Calculated properties

compound  symmetry  case  theory  remark  result  measured
zinc-blende ZnSe  F-43m  +1% biaxial strain in the (001) plane, other dimensions held  DFT (PBEsol)  doubtful  mean electronic relative permittivity 7.556; long-wavelength refractive index (mean over directions) 2.749  unstrained ZnSe (F-43m): electronic permittivity 6, refractive index 2.62 (average index)
B3 aluminum monophosphide  -  -  RPBE  -  mean electronic relative permittivity 8.005; long-wavelength refractive index (mean over directions) 2.829; birefringence (extraordinary less ordinary index) 0.000  electronic permittivity 7.5 (zinc-blende), refractive index 3 (zincblende, at 500 nm)
layered hexagonal scandium(III) nitride  -  -  DFT (PBEsol)  doubtful  mean electronic relative permittivity 8.425; long-wavelength refractive index (mean over directions) 2.902  ScN (Fm-3m): electronic permittivity 8.3 (film, spectroscopic ellipsometry), refractive index 2.46